Simulation summary

According to r²SCAN, Sc5Ti4N7 in C2/m has a volume of 12 Å³/atom.

At the r²SCAN level, Li5AuO4 in C2/m shows a volume of 10 Å³/atom.

At the r²SCAN level, Sm2Ge2O7 in Pnma shows a volume of 14 Å³/atom.

According to r²SCAN, ScAl7O12 in R3c has a volume of 9 Å³/atom.

According to r2SCAN+rVV10, Sr3MgCdAs2Se2 in P2/m has a volume of 27 Å³/atom.

According to r²SCAN, LaY2Hf6N9 in P-31m has a volume of 13 Å³/atom.

According to r²SCAN, AcRh2Si2 in P2_1/c has a volume of 20 Å³/atom.

According to r²SCAN, TlCrGeSeS3 in P-1 has a volume of 26 Å³/atom.

According to r2SCAN+D4, PoTe2 in P-3m1 has a volume of 36 Å³/atom.

According to r²SCAN, WCo4GeB2 in I4/mcm has a volume of 11 Å³/atom.

Measurements on Ba2MgWO6 (Fm-3m) find a volume of 13.35 Å³/atom (diffraction). At the r²SCAN level, cubic double perovskite Ba2MgWO6 shows a volume of 13 Å³/atom.

At the r2SCAN+rVV10 level, YIrO4 in P2_1/c shows a volume of 12 Å³/atom.

Experimentally, Hg2P2Se6 (C2/c) has a volume of 25.06 Å³/atom (diffraction). At the r2SCAN+rVV10 level, Hg2P2Se6 in C2/m shows a volume of 27 Å³/atom.

According to r²SCAN, Nb5C2 in C2/c has a volume of 15 Å³/atom.

At the r²SCAN level, CsSrTaO4 in Pnma shows a volume of 21 Å³/atom.

At the r2SCAN+rVV10 level, Cd2Al6Te11 in C2 shows a volume of 32 Å³/atom.